{"formula": "GdHg", "sg": "Pm-3m", "xc": "r2SCAN", "enthalpy of formation [eV atom⁻¹]": -0.55}
{"formula": "KLiS2O7", "sg": "P1", "case": "gap: HSE06, wavelength: 589, thickness: 500", "xc": "r2SCAN with independent particles and HSE06's gap, at long wavelengths", "index of refraction n(λ → ∞) at the independent-particle level": 1.51, "static birefringence Δn (IPA)": 0.010}
{"formula": "TiZn2", "sg": "#191", "xc": "r2SCAN", "enthalpy of formation [eV atom⁻¹]": -0.24}
{"formula": "K2WO4", "sg": "C2/m", "xc": "PBE", "enthalpy of formation [eV atom⁻¹]": -2.22, "expt.": "formation enthalpy -1510.3 kJ/mol"}
{"formula": "RhIr2Te3Cl3", "sg": "Cmc21", "xc": "HSE06", "computed energy band gap [eV]": 1.99}
{"formula": "Os3Sb2As4", "sg": "P-1", "case": "no spin", "xc": "r2SCAN", "enthalpy of formation [eV atom⁻¹]": -0.16}
{"formula": "LiOH", "sg": "P4mm", "xc": "r2SCAN+rVV10", "computed Eg^dir [eV]": 5.34}
{"formula": "Tl2HgF4", "sg": "#123", "xc": "r2SCAN", "theoretical density [g/cc]": 7.52, "formation energy ΔEcp relative to the most competing phases [meV atom⁻¹]": 164, "E_coh [eV atom⁻¹]": 2.80}
{"formula": "CaGeO3", "sg": "Cmcm", "xc": "HSE06", "computed Eg^dir [eV]": 4.97, "theoretical density [g/cc]": 3.69, "expt.": "CaGeO3 (perovskite, Pnma): density 5.17 g/cm³"}
{"formula": "TmFe2Si2", "sg": "I4/mmm", "xc": "PBE", "remark": "4f moments left out", "maximum magnetic moment on an individual atom [μ_B]": 0.46, "magnetization [T]": 0.00, "abs(P(EF)) [%]": 0.0, "magnetic energy difference ΔE = E_other − EFM (lowest-energy other order) [meV per magnetic atom]": -2}
{"formula": "α-GaPO4", "xc": "evGW0 from r2SCAN", "Eg^dir (evGW₀) [eV]": 8.85, "expt.": "band gap 7.1 eV"}
{"formula": "ZrBrCl", "sg": "#62", "xc": "r2SCAN+rVV10", "V/N [Å³ per atom]": 24.1}
{"formula": "ZrB", "sg": "#187", "case": "spin-paired calculation", "xc": "PBE", "theoretical density [g/cc]": 6.19, "E_coh [eV atom⁻¹]": 6.97, "total density of states (TDOS) at EF [per eV per atom]": 0.34, "expt.": "ZrB (NaCl type, Fm-3m): density 6.7 g/cm³ (from X-rays)"}
{"formula": "CoThI6", "sg": "P-1", "xc": "r2SCAN+U+rVV10", "V/N [Å³ per atom]": 43.1}
{"formula": "Zr3N2Se2Br2", "sg": "#164", "xc": "r2SCAN+rVV10", "V/N [Å³ per atom]": 21.2}
{"formula": "Nb2Os5SnB2", "sg": "#127", "xc": "PBE", "enthalpy of formation [eV atom⁻¹]": -0.21}